DFT results

[r2SCAN] CsCl-type rhodium aluminide, under 3 GPa: density of states within about 0.2 eV of the Fermi energy = 0.234 states/eV per atom, average band velocity magnitude at E_F = 6.246 10⁵ m/s, melting temperature = 2830 K; vs experiment: RhAl (Pm-3m) at ambient pressure: melting point = 2333 K (phase-diagram study by thermal analysis)